* La2Cu2I (P-6m2): SCAN heat of formation -0.77 eV atom⁻¹
* CaCdO2 (R-3m): DFT (LDA) heat of formation -2.24 eV atom⁻¹
* BeZn4S4Se (R3m): r²SCAN+D4 heat of formation -1.00 eV atom⁻¹
* RbScTe2 (P63/mmc): PET-OMAD-S (machine-learned potential) heat of formation -1.24 eV atom⁻¹
* AuAg2In (I4/mmm): DFT-r2SCAN heat of formation -0.12 eV atom⁻¹
* In2Si2O7 (P2_1/c): DFT-PBEsol heat of formation -2.31 eV atom⁻¹
* LiMg2AlSe4 (I-4): DFT-HSE06 (remark: doubtful: it includes the strain energy of another functional's geometry) heat of formation -1.32 eV atom⁻¹
* BaSr3Au4Sb4 (C2/m): BLYP heat of formation -0.98 eV atom⁻¹
* YScTi (I4mm): RPA@r²SCAN (remark: doubtful: it includes the strain energy of another functional's geometry) heat of formation 0.17 eV atom⁻¹
* Ti3Ga2 (R-3m): DFT-r2SCAN heat of formation -0.44 eV atom⁻¹
* Pb3MgSnTe5 (R3m): DFT-r2SCAN heat of formation -0.54 eV atom⁻¹
* CeCuOTe (P4/nmm): DFT-HSE06 heat of formation -2.22 eV atom⁻¹
* BaAl2S2Se2 (Cccm): DFT-PBEsol heat of formation -1.40 eV atom⁻¹
* AuSbS2 (Cm): rSCAN (remark: doubtful: it includes the strain energy of another functional's geometry) heat of formation 0.01 eV atom⁻¹
* TaNb5 (C2/m): PET-MAD-S 1.6 (machine-learned potential) heat of formation 0.00 eV atom⁻¹
* ZrNbSe4 (P2/m): vdW-DF-cx heat of formation -1.13 eV atom⁻¹
* Sr3PbO4 (Amm2): DFT-PBEsol heat of formation -2.39 eV atom⁻¹
* Cu2TiSnO6 (Pmm2): rVV10 (remark: not the ground state) heat of formation -1.61 eV atom⁻¹
* CaB2ZrO6 (R-3c): MACE-MPA-0 (machine-learned potential) heat of formation -3.07 eV atom⁻¹
* Li2MgSnS4 (P2/m): DFT-HSE06 heat of formation -1.12 eV atom⁻¹
* LuAlSi2O7 (C2): DFT-PBEsol heat of formation -3.09 eV atom⁻¹
* YLuV2Se8 (I-4): DFT-PBEsol heat of formation -0.88 eV atom⁻¹
* Ag2ZnSnS3Se (P1): WC (remark: doubtful: it includes the strain energy of another functional's geometry) heat of formation -0.37 eV atom⁻¹
* Pb3Zn2SeTe4 (R3m): optB88-vdW heat of formation -0.27 eV atom⁻¹
* InAl4P3As2 (R3m): r²SCAN+D3(BJ) (remark: doubtful: it includes the strain energy of another functional's geometry) heat of formation -0.59 eV atom⁻¹
* K2AsOF5 (I4mm): r²SCAN+D4 heat of formation -2.56 eV atom⁻¹
* SrNiGaGe2 (I4mm): AM05 heat of formation -0.50 eV atom⁻¹
* TaNb5AsP5 (Imm2): r²SCAN+SOC (remark: doubtful: it includes the strain energy of another functional's geometry) heat of formation -1.04 eV atom⁻¹
* BaCa2ZnO4 (Cmmm): DFT-r2SCAN heat of formation -2.51 eV atom⁻¹
* marcasite-type RuSb2 (Pnnm): SCAN+rVV10 heat of formation -0.31 eV atom⁻¹ [experimental value: formation enthalpy -50.39 kJ/mol (powder, high-temperature direct synthesis calorimetry)]
* Cs2SnF3Br (I4mm): GAM (remark: doubtful: it includes the strain energy of another functional's geometry) heat of formation -2.34 eV atom⁻¹
* BaCuSn (P4/nmm): DFT-r2SCAN heat of formation -0.43 eV atom⁻¹